How well do first-principles methods describe Er5Si4 (P21/c)?

### Volume
| source | value | notes |
|---|---|---|
| r2SCAN meta-GGA | 22.45 Å³/atom | calculated |
| expt. | 22.14 Å³/atom | diffraction |